DFT results

Q: What does phonons alone in PBEsol, at 300 K give for hexagonal C6FSr (#187)?
A: The electron λ_mfp(300 K) is 21.6 nm.

Q: What does PBEsol, with independent particles give for trigonal Al14Ge2La6Sb19Sn18 (#164) (gap: HSE06, wavelength: 365, period: 100, width: 30, height: 150)?
A: The film refractive index at 365 nm is 3.54 and the k_film(365 nm) is 3.34.

Q: What does DFT-PBEsol give for LaAuTe (Pnma)?
A: The modulus of rigidity (G) is 16 GPa and the E-modulus is 45 GPa.

Q: What does DFT-PBEsol give for trigonal C7MgSi7 (#156)?
A: The incompressibility is 187 GPa.

Q: What does DFT (r2SCAN) give for Ba2InUS6 (P21/c)?
A: The largest atomic magnetic moment is 1.18 μB, the magnetization is 0.00 T and the energy gain of the FM state over the most stable alternative spin configuration is -5 meV per magnetic atom.

Q: What does DFT (r2SCAN) give for orthorhombic AuGdO3 (#62)?
A: The net spin moment is 0.00 μB/atom.

Task: estimate the Boltzmann equation in r²SCAN result for cubic AcAlO3 (#221) (temperature: 300).
Answer: Tr(κL)/3 (r2SCAN, T = 300 K) 15.8 W/(m K), 300 K lattice thermal conductivity (LTC) in the lowest-κ direction from r2SCAN Boltzmann transport calculations 15.80 W/(m K), κL,max/κL,min at 300 K (r2SCAN, BTE) 1.00, mode-averaged phonon linewidth normalized by frequency at 300 K with the r2SCAN meta-GGA 1.5 % and r2SCAN BTE coherent share of κ_lat at 300 K 2.56 %

Q: What does DFT (r2SCAN) give for trigonal CoMn2N3 (#164)?
A: The volume is 8.7 Å³/atom.

Task: estimate the DFT (r2SCAN) result for CuAl2-type NiTa2 (310) (spin polarisation off).
Answer: WF 4.16 eV

Q: What does vdW-DF-cx give for hexagonal Si2Te3 (#194)?
A: The calculated electronic band gap is 0.00 eV.
As measured, Si2Te3 (hexagonal, P-31c) has a band gap of 1.89 eV.

Q: What does DFT (r2SCAN) give for hexagonal B8Mo3Sc (#191)?
A: The modulus of rigidity (G) is 192 GPa and the E-modulus is 471 GPa.

Q: What does Boltzmann equation in PET-MAD, on a structure that the potential relaxed and DFT didn't give for monoclinic CaO6PtRh2 (#12) (temperature: 300)?
A: The average lattice thermal conductivity at 300 K from the Boltzmann transport equation with a machine-learned potential is 21.31 W/(m K), the maximum directional lattice thermal conductivity κ_lat at T = 300 K (BTE with MLIP force constants) is 34.30 W/(m K), the κL along the lowest-κ direction at 300 K (MLIP, BTE) is 4.19 W/(m K), the max-to-min anisotropy ratio of the phonon thermal conductivity at 300 K from BTE calculations with a machine-learned force field is 8.18, the average lattice thermal conductivity without isotope scattering at 300 K from the Boltzmann transport equation with a machine-learned interatomic potential is 21.52 W/(m K) and the average phonon broadening relative to mode frequency at 300 K from the BTE with a machine-learning force field is 0.60 %.

Q: What does DFT (r2SCAN) give for Mg3InN (Pm-3m)?
A: The crystallographic density Dx is 4.04 g cm⁻³, the energy relative to competing phases is 99 meV/atom, the crystal binding energy relative to isolated atoms is 2.89 eV/atom and the density of states at the Fermi level is 0.26 per eV per atom.

Task: estimate the hybrid DFT (HSE06) result for tetragonal Ca4LiNaO2Sb2 (#139).
Answer: calculated Eg (direct) 1.13 eV

Task: estimate the DFT (r2SCAN) result for monoclinic GaIn3N24Pa12 (#8).
Answer: volume 14.4 Å³/atom

Q: What does hybrid DFT (HSE06) give for Ca2MgSiTe (P4/nmm)?
A: The calculated electronic band gap is 0.45 eV.

Q: What does r²SCAN+rVV10 give for orthorhombic CsCu2Te4V (#40)?
A: The volume is 30.7 Å³/atom.

Task: estimate the Boltzmann equation in PET-MAD, on a structure that the potential relaxed and DFT didn't result for trigonal Al2AsGeK (#156) (temperature: 300).
Answer: relative coherence contribution to the lattice thermal conductivity at 300 K (BTE, machine-learned potential) 3.31 %, fractional four-phonon scattering rate Γ4/Γ_tot of heat-carrying phonons at 300 K from the Boltzmann transport equation (BTE) using an ML interatomic potential 14.2 %, mean free path above which phonons carry half of the heat at 300 K (Boltzmann transport, machine-learned potential) 25.6 nm, phonon thermal conductivity along a at 300 K from the BTE with MLIP force constants 6.46 W/(m K), phononic thermal conductivity κph parallel to the crystallographic b axis at 300 K from the BTE with a machine learning potential (MLP) 6.46 W/(m K) and κL along c at 300 K (MLIP-BTE) 1.69 W/(m K)

Q: What does r²SCAN+U give for monoclinic CrLiNiO8P2 (#8)?
A: The largest atomic magnetic moment is 2.41 μB, the magnetization is 0.00 T and the energy gain of the FM state over the most stable alternative spin configuration is -1 meV per magnetic atom.

Task: estimate the DFT (r2SCAN) result for chalcopyrite GeP2Zn (110).
Answer: ionization energy 5.55 eV

Q: What does phonons alone in r²SCAN, at 300 K give for rhombohedral Be4C5Ti3 (#166)?
A: The electron λ_mfp (300 K, r2SCAN) is 20.1 nm.

Q: What does hybrid DFT (HSE06) give for trigonal C6LiSi6 (#156)?
A: The calculated Eg (direct) is 1.67 eV.

Q: What does DFT (r2SCAN) give for orthorhombic B2Mo4Ta5 (101) (#65)?
A: The WF is 4.61 eV.

Task: estimate the hybrid DFT (HSE06) result for tetragonal Hf3O16ThZr4 (#119).
Answer: crystallographic density Dx 8.28 g cm⁻³ and energy relative to competing phases 64 meV/atom

Q: What does hybrid DFT (HSE06) give for orthorhombic BiInTe (#62)?
A: The calculated Eg (direct) is 0.89 eV.

Q: What does Boltzmann equation in the hybrid HSE06 give for 3R-AlCuO2 (temperature: 300)?
A: The directionally averaged HSE06 κL at 300 K is 60.7 W/(m K), the lowest directional lattice thermal conductivity at 300 K from the Boltzmann transport equation with HSE06 is 53.08 W/(m K), the max-to-min anisotropy ratio of the phonon thermal conductivity at 300 K from HSE06 BTE calculations is 1.43, the average phonon linewidth-to-frequency ratio at 300 K from the Boltzmann transport equation with HSE06 is 0.86 % and the wave-like tunneling fraction of κL at 300 K from the Boltzmann transport equation with HSE06 is 0.24 %.
In the lab, it shows a thermal conductivity of 3.5 W/(m K) (delafossite, 298 K, bulk material).

Q: What does hybrid DFT (HSE06) give for hexagonal GaP (#186)?
A: The calculated Eg (direct) is 2.40 eV and the calculated SOC-corrected band gap is 2.22 eV.
In experiments on GaP (F-43m), the smallest direct gap is 2.88 eV (0 K, optical absorption). In experiments on GaP (phase not stated), the band gap is 2.26 eV (near room temperature).

Q: What does r²SCAN+U give for ilmenite-type MgMnO3?
A: The net spin moment is 0.60 μB/atom.

Q: What does DFT (r2SCAN) give for the (10-12) surface of CrTc2C2 (P63/mmc) (no spin)?
A: The surface formation energy is 3.37 J/m^2.

Q: What does r²SCANh give for ZnMoO4 (P2/c) (remark: without LO-TO splitting)?
A: The maximum zone-center phonon frequency (no LO-TO splitting) is 905 cm^-1.
In the lab, ZnMoO4 (P2/c) shows a highest zone-centre phonon of 878 cm⁻¹ (powder, FT-Raman).

Task: estimate the DFT (r2SCAN) result for orthorhombic Al2Ca3Sb4 (100) (#58).
Answer: ionization energy 3.68 eV

Q: What does DFT (r2SCAN) give for trigonal BNSb3 (#147)?
A: The intermediate principal plasma energy normalized to the largest is 1, the planar-surface αs is 39 %, the luminous transmittance in daylight (10 nm film) is 14 %, the localised surface plasmon Q factor (−ε1/ε2) for 633 nm light is 0.00, the reflectance at 633 nm is 60 % and the polarization-dependent reflectance difference (633 nm) is 9 points.